Computed values

With r2SCAN+rVV10, we obtain for Ga<sub>6</sub>Te<sub>5</sub>Se (No. 189) an energy of formation of -0.45 eV per atom.

Calculations on Ra<sub>2</sub>FeCu<sub>3</sub>As<sub>4</sub> (No. 132) with r²SCAN yield a bulk modulus of 61 GPa.

Calculations on Zn4Be12PoSe15 (Cm) with HSE06 with spin-orbit coupling yield a band gap with spin-orbit coupling in HSE06 of 2.30 eV, a spin splitting at the valence edge in HSE06 of 27 meV, a linear coefficient of the valence edge's spin splitting in HSE06 of 0.55 eV Å, a share of Rashba's pattern in the valence edge's spins in HSE06 of 60 %, a share of the valence edge's spins on one axis in HSE06 of 97 % and an overall share of the valence edge's spins on one axis in HSE06 of 88 %.

With r²SCAN, we obtain for Ni<sub>7</sub>Pt<sub>25</sub> (No. 166) a volume of 14.5 Å³ per atom.

Calculations on Na<sub>2</sub>ScInS<sub>4</sub> (No. 10) with r²SCAN yield a volume of 20.6 Å³ per atom.

Calculations on Ta<sub>3</sub>Se<sub>2</sub> (No. 139) with r2SCAN+rVV10 yield a net moment of 0.00 μB per atom.

Calculations on Nd3Cu3Sb4 (R-3m) with HSE (remark: 4f levels left out) yield a calculated band gap of 0.00 eV.

Calculations on alpha-BaAl<sub>2</sub>Ge<sub>2</sub> with r2SCAN+rVV10 yield a volume of 23.9 Å³ per atom. As measured, it has a volume of 23.98 Å³/atom (diffraction).